crystal & symmetry & case & measured & method & result \\
\hline
SrNi2P2 & P4/mmm & - & - & DFT (r2SCAN) & formation energy -0.8 eV atom⁻¹ \\
hafnium diantimonide & I4/mcm & - & HfSb2 (Pnnm): volume 24.00 Å³/atom (diffraction) & DFT (r2SCAN) & average volume per atom 24 Å³ per atom \\
Ni$_3$Mg$_2$Ge & R-3m & - & - & DFT (r2SCAN) & width of the photon-energy interval showing hyperbolic behaviour 0.00 eV; chroma 7; CIELAB lightness 79; CIELAB red–green component 3; colour coordinate b* 7; plasma energy (minimum over polarisation directions) 2.90 eV \\
B1 burnt lime & - & carriers: holes & - & full matrix elements in PBEsol, on HSE06's bands & hole mobility calculated with full matrix elements 17 cm2/V·s \\
ZnIr$_2$Li & Fm-3m & - & - & DFT (r2SCAN) & net magnetic moment μ 0.0 μ_B/atom \\
ZrLi$_2$S$_3$ & Immm & - & - & DFT (r2SCAN) & density 3.13 g cm⁻³; formation energy with respect to competing phases 24 meV atom⁻¹; E$_{coh}$ 4.66 eV atom⁻¹ \\
Tl$_2$CsF$_3$ & I4/mmm & - & - & DFT (r2SCAN) & net magnetic moment μ 0.0 μ_B/atom \\
LiSbTe2 & R-3m & - & - & r2SCAN+rVV10 & density 5.65 g cm⁻³; formation energy with respect to competing phases 19 meV atom⁻¹; E$_{coh}$ 2.84 eV atom⁻¹ \\
Al3AsSe2S & Amm2 & - & - & r2SCAN+rVV10 with independent particles and HSE06's gap, at 589 nm & birefringence at 589 nm (if below the direct band gap) 0.015; refractive index at 589 nm (for photon energies below the direct gap) 2.53 \\
BaTi(AsO4)2 & C2/m & - & - & hybrid DFT (HSE06) & computed minimum direct band gap 4.37 eV \\
GaCuGe$_2$P$_4$ & I-4 & - & - & a calculation of effective masses (r2SCAN on HSE06's structure, without spin-orbit coupling) & hole effective mass in the lightest direction 0.36 m₀; maximum eigenvalue of the hole effective-mass tensor 0.37 m₀; vertical energy spacing from the valence band edge to the next band below 0.03 eV; minimum interband spacing to the next-higher band over near-edge electron states 0.49 eV; minimum splitting between the top two valence bands near the VBM 0.00 eV; magnitude of the exchange splitting of the conduction band edge 0.00 eV \\
ZnCdPd$_2$ & Cmmm & - & - & DFT (r2SCAN) & net magnetic moment μ 0.0 μ_B/atom \\
diopside (CaMgSi2O6) & C2/c & - & - & DFT (r2SCAN) & computed minimum direct band gap 5.96 eV \\
ZnMo$_2$Ti$_4$Ge & P4/mmm & - & - & DFT (r2SCAN) & average volume per atom 15 Å³ per atom \\
SrSn2Cl6 & Pnma & - & - & r2SCAN+rVV10 & net magnetic moment μ 0.0 μ_B/atom \\
La4O4TeSe & P4/mmm & temperature: 300 & - & Boltzmann equation in PET-MAD, on a structure that the potential relaxed and DFT didn't & directionally averaged lattice contribution to the thermal conductivity at 300 K (MLFF + BTE) 8.29 W m-1 K-1; κ$_L$ along the highest-κ$_L$ direction (BTE, MLIP, 300 K) 10.79 W m-1 K-1; MLIP-BTE phonon thermal conductivity at 300 K, minimised over all directions 3.30 W m-1 K-1; lattice thermal conductivity anisotropy ratio κ$_{max}$/κ$_{min}$ at 300 K (BTE, machine-learned potential) 3.27; orientation-averaged phonon thermal conductivity at 300 K excluding phonon-isotope scattering (BTE with MLIP force constants) 8.46 W m-1 K-1; mean ratio of phonon linewidth to phonon frequency at 300 K from the Boltzmann equation with MLIP force constants 1.4 % \\